r2SCAN+rVV10 gives a TlBS₃(010) slab (space group P2₁/c, #14) (slab thickness = 17.6 Å) an electron affinity (EA) of 2.83 eV.
revPBE predicts that a ZnSe(110) slab (slab thickness = 9.8 Å) has an electron affinity (EA) of 3.42 eV. In the lab, it shows an electron affinity of 4.12 eV ((110) face, photoemission ionisation energy minus band gap).
PBE+D3(BJ) gives a (110) slab of orthorhombic tridymite (SiO₂) (space group C222₁, #20) (slab thickness = 13.2 Å) an electron affinity (EA) of 4.86 eV. Experimentally, SiO2 (amorphous) has an electron affinity of 0.9 eV (300 K, approximate).
HSE06@PBE predicts that a Ga₆P₅As(100) slab (space group C2, #5) (slab thickness = 11.8 Å) has an electron affinity (EA) of 3.92 eV.